- ordered Al0.75In0.25N (space group Pm-3m, no. 221): r²SCAN calculated energy band gap 2.73 eV
- L10 NiPt (space group P4/mmm), spins ferromagnetic: r²SCAN ΔEf -0.14 eV atom⁻¹; vs expt.: Pt0.5Ni0.5 (alloy, Fm-3m): formation enthalpy = -9.264 kJ/mol (298 K, solid solution, from solid Pt and Ni)
- ordered GaSe0.25S0.75 (space group P3m1, no. 156), (0001)-plane biaxial strain: +3.6%: PBE+D3(BJ) mh* (harmonic average over directions) 0.240 m0, average in-plane normal stress (+ tensile, − compressive) 3.938 GPa
- Sb2WSe6 (space group Aea2, no. 41): PET-OMAD-S (machine-learned potential) lowest optical phonon frequency at Γ (imaginary shown as negative) -43.51 cm^-1
- ordered In0.75Ga0.25Te0.25Se0.75 (space group Pm, no. 6): PBE+D3(BJ) atomic volume 29.4 Å3/atom
- AlTi3Ge (space group Pm-3m, no. 221): PET-MAD-S 1.6 (machine-learned potential) lowest optical phonon frequency at Γ (imaginary shown as negative) -130.6 cm^-1
- Pt6Ge2Si (space group P-62m), -1% uniaxial strain along [1-100]: GGA-PBE D(E) averaged from about 0.2 eV below to about 0.2 eV above EF 0.223 states/eV per atom, E(ε) − E(0) 0.354 meV atom⁻¹, uniaxial stress σ (positive in tension) -0.790 GPa
- ordered In0.5Al0.5P0.75As0.25 (space group R3m, no. 160): SevenNet-0 (machine-learned potential) ΔEf -0.39 eV atom⁻¹
- AgBa2Sb (space group Fm-3m, no. 225), (001)-plane biaxial strain: +3%: optB88-vdW E(ε) − E(0) 14.07 meV atom⁻¹, average in-plane normal stress (+ tensile, − compressive) 1.962 GPa
- NiNbSi2 (space group I-4m2, no. 119): GGA-PBE atomic volume 13.6 Å3/atom
- ordered Cs0.5Na0.5NbO3 (space group P4/mmm, no. 123): GGA-PBE (remark: doubtful: it includes the strain energy of another functional's geometry) ΔEf -2.36 eV atom⁻¹
- CsCl-type RuTi, uniaxial strain ε = +3% along [001]: SevenNet-l3i5 (machine-learned potential) (remark: without LO-TO splitting) highest optical phonon frequency at Γ 149 cm^-1
- ordered Sn0.5Si0.5O2 (space group C2, no. 5): GGA-PBE atomic volume 18.8 Å3/atom
- MoTiPb2O6 (space group Fm-3m, no. 225): r²SCAN D(E) averaged from about 0.2 eV below to about 0.2 eV above EF 0.287 states/eV per atom
- CsHClF (space group Ima2, no. 46): GGA-PBEsol lowest optical phonon frequency at Γ (imaginary shown as negative) 36.16 cm^-1, orientationally averaged electronic relative permittivity εr,∞ 2.373, directionally averaged long-wavelength refractive index 1.540
- PtMg2O4 (space group Imma, no. 74), uniaxial strain ε = -1.5% along [001]: LDA atomic volume 10.7 Å3/atom
- WHfTaC3 (space group Imm2, no. 44), at the lattice parameters of TaNbWC3: LDA D(E) averaged from about 0.2 eV below to about 0.2 eV above EF 0.329 states/eV per atom
- Tl3AsS3 (space group R3m, no. 160): B3LYP calculated min. direct gap 1.876 eV
- T′-phase praseodymium cuprate, +2.4% biaxial (001) strain at constant perpendicular cell length: r²SCAN magnetic moment per atom 0.50 μB/atom
- cubic perovskite strontium titanium trioxide, uniaxial strain ε = -1.6% along [111]: GGA-PBEsol (remark: without LO-TO splitting) highest optical phonon frequency at Γ 548 cm^-1; vs expt.: unstrained SrTiO3 (cubic perovskite, Pm-3m): highest zone-centre phonon = 546 cm⁻¹ (earlier experimental reports)
- indium(II) telluride (InTe) (space group R3m, no. 160), at the lattice parameters of InSe: PBE+D3(BJ) (remark: without LO-TO splitting) highest optical phonon frequency at Γ 235 cm^-1
- ZnCdCaS3 (space group P3m1, no. 156), (0001)-plane biaxial strain: -1%: PET-OMat-S (machine-learned potential) atomic volume 25.4 Å3/atom
- Al4PAs3 (space group Pmm2): GFN1-xTB (tight binding) Voigt–Reuss–Hill shear modulus 30.48 GPa, Young's modulus (Voigt–Reuss–Hill average) 79.65 GPa, Poisson's ratio νH in the Hill approximation 0.306, Vickers hardness (empirical model) 4.603 GPa, aggregate compressional wave velocity VP 5.583 km/s, S-wave velocity of the polycrystalline material 2.950 km/s
- CuTa (space group P-6m2, no. 187): MACE-MPA-0 (machine-learned potential) Voigt–Reuss–Hill shear modulus 17.24 GPa, Young's modulus (Voigt–Reuss–Hill average) 49.61 GPa, elastic tensor component C11 178.0 GPa, elastic tensor component C12 172.2 GPa, elastic tensor component C13 71.28 GPa, elastic tensor component C33 234.3 GPa